Calculated properties

We ran DFT (r2SCAN) on monoclinic AlHfBO₅ [C2/c] and found that its atomic volume is 9 Å³/atom.

We ran r2SCAN+rVV10 on orthorhombic CsHf₁₂Ge₁₂Sb₈Te₄ [Fmmm] and found that its atomic volume is 24 Å³/atom.

When tetragonal K₂Li₃Ba₂Al₃As₆ [P-4m2] is calculated with r2SCAN+rVV10, the atomic volume is 23 Å³/atom.

When orthorhombic Sr₁₀Ni₅O₁₉ [Immm] is calculated with DFT (r2SCAN), the atomic volume is 13 Å³/atom.

When monoclinic Ca₂Pb₂MgSnTe₆ [C2/m] is calculated with r2SCAN+rVV10, the atomic volume is 32 Å³/atom.

When monoclinic K₂WO₄ [C2/m] is calculated with DFT (r2SCAN), the atomic volume is 18 Å³/atom. As measured, it has a volume of 18.36 Å³/atom (diffraction).

We ran DFT (r2SCAN) on tetragonal Ba₃B₁₂Se₂ [I4/mmm] and found that its atomic volume is 15 Å³/atom.

We ran HSE06+D3 on orthorhombic RbSnBr₃ [Pnma] and found that its atomic volume is 35 Å³/atom.